First-principles data

RbGaSbH (space group P3m1), (11-20)-oriented surface, 8.7 Å slab | LDA | ionization energy 4.0 eV
ZrSe2 (space group R-3m), sheet, 2 layers | N12-SX | conduction band minimum below the vacuum level 4.9 eV [experiment: ZrSe2 (P-3m1): electron affinity 5.02 eV ((001) face, photoemission threshold minus known band gap)]